DFT results

rVV10 run on SbN2S2 (C2/m) finished: theoretical band gap = 0.00 eV
PET-MAD-S 1.6 (machine-learned potential) run on Pb₃STeSe (No. 63) finished: formation energy = -0.60 eV per atom
MACE-MPA-0 (machine-learned potential) run on Hf3Ru6In2Ga (Immm) finished: bulk modulus = 191 GPa
r2SCAN meta-GGA run on magnesium silicon phosphide (No. 33) finished: volume = 21.0 Å³ per atom; vs observed: MgSiP2 (I-42d): volume 20.65 Å³/atom (diffraction)
HSE06 hybrid DFT run on V4PtZn (P4/mmm) (remark: without LO-TO splitting) finished: highest zone-center phonon = 337 cm⁻¹
r2SCAN+D4 run on BeZn₃S₄ (No. 115) finished: volume = 18.0 Å³ per atom
HISS run on CaMn₂P₂ (No. 164), uniaxial [0001] strain of -0.75% (remark: doubtful) finished: volume = 21.1 Å³ per atom
r2SCAN meta-GGA run on Mg₂Zn₃S₂Se₃ (No. 160) finished: formation energy = -1.14 eV per atom
Stillinger-Weber (force field) run on Zn₄SSe₃ (No. 156), P = 4.5 GPa finished: lowest optical phonon at the zone centre (negative if imaginary) = 58.41 cm⁻¹
r2SCAN meta-GGA run on MgSnTe2 (R-3m), at 0.5 GPa finished: change in volume = -1.043 %
r2SCAN+rVV10 run on HfSn₂S₆ (No. 148), P = 2 GPa finished: theoretical smallest direct gap = 1.259 eV
r2SCAN+rVV10 run on ScNi4Cu (F-43m) finished: density of states within about 0.2 eV of the Fermi level = 0.993 states/eV per atom